DFT results

With MACE-MPA-0 (machine-learned potential), we obtain for CaO6Zn5 [Cm] a bulk elastic modulus of 112 GPa.

With PBE, we obtain for monoclinic B3Ni4 an average DOS within approximately ±0.4 eV of the Fermi level of 0.412 states/eV per atom.

With vdW-DF-cx, we obtain for Ga8As5Sb3 [Cm] a volume of 25.7 Å3/atom.

With GW (G0W0@PBE), we obtain for cubic GaLaO3 (at p = 4 GPa) a calculated electronic band gap of 4.59 eV. As measured, GaLaO3 (Pnma) at ambient pressure has a band gap of 4.4 eV.

Calculations on In2Al4N3Sb3 [P3m1] with rVV10 yield an average DOS within approximately ±0.4 eV of the Fermi level of 0.280 states/eV per atom.

With PBEsol, we obtain for VMo4Si10 [I4/mmm] (+1.6% uniaxial strain along [001]) a volume of 13.3 Å3/atom.

Calculations on Zr4HfS10 [Immm] with r2SCAN yield a volume of 20.3 Å3/atom.

Calculations on AlLa2O6Sc [P4/mmm] with PET-OMat-S (machine-learned potential) (remark: without LO-TO splitting) yield an ω_max(Γ) of 725 1/cm.

Calculations on CdHg2S3 [P3m1] with MACE-MPA-0 (machine-learned potential) yield a bulk elastic modulus of 49 GPa.

With PET-MAD-S 1.6 (machine-learned potential), we obtain for SnSi5C6 [P3m1] (-0.75% biaxial strain in the (10-10) plane) an elastic strain energy of 1.916 meV atom⁻¹ and an average in-plane normal stress (+ tensile, − compressive) of -3.664 GPa.

Calculations on ordered CsPbCl1.5I1.5 [Pmm2] (at p = 1.5 GPa) with HSE06@PBE yield a calculated min. direct gap of 2.254 eV.

With PBE, we obtain for HfTa2C3 [I4/mmm] a unit-cell edge length a of 3.205 Å, a c of 13.56 Å, a crystal density of 13.74 g cm⁻³ and an average distance from each atom to its closest neighbor of 2.244 Å.